1. rhombohedral Cu1 In1 S1 Se1 in #160, ε_[112̄0] = +1%, uniaxial: PBE+D4 (remark: doubtful: the gap is so narrow that the bands may be crossed or inverted) theoretical smallest direct gap 0.037 eV; vs experiment: unstrained Cu1 In1 S1 Se1 (I-42d): band gap = 1.25 eV (powder, diffuse reflectance)